| Formula | Space group | System | observed | Theory | Remark | Result |
|---|---|---|---|---|---|---|
| Mo-Pt compound MoPt | #187 | under biaxial strain of -1% in the (0001) plane | - | PET-OMat-S (machine-learned potential) | - | lowest ω_opt(Γ) (< 0 if imaginary) 141.0 cm^-1 |
| SnSSe | #160 | +1.6% strain applied along the [1-100] axis | - | SevenNet-0 (machine-learned potential) | - | mean atomic volume 26.5 A^3/atom |
| CaSrTi2O6 (calcium strontium titanium oxide) | #25 | - | - | GGA-PBE | - | heat of formation -3.12 eV atom⁻¹ |
| Fe-Mn-Pd-Ni compound Fe2MnPd3Ni2 | #38 | - | - | vdW-DF2 | not the ground state | calculated electronic band gap 0.00 eV |
| In2PSb | #160 | at 2 GPa | - | GGA-PBEsol | - | relative volume change -3.441 % |
| Sn5SiGe6 | #156 | under biaxial strain of -3% in the (11-20) plane | - | SevenNet-0+D3(BJ) (machine-learned potential) | - | mean atomic volume 26.8 A^3/atom |
| TaSi2 (tantalum silicide) | #225 | - | TaSi2 (P6422): volume = 14.47 Å³/atom (diffraction) | r²SCAN+rVV10 | - | mean atomic volume 18.1 A^3/atom |
| Ru-Co-Ni compound Ru2Co3Ni3 | #115 | - | - | GGA-PBEsol | - | magnetic moment 0.69 μ_B/atom |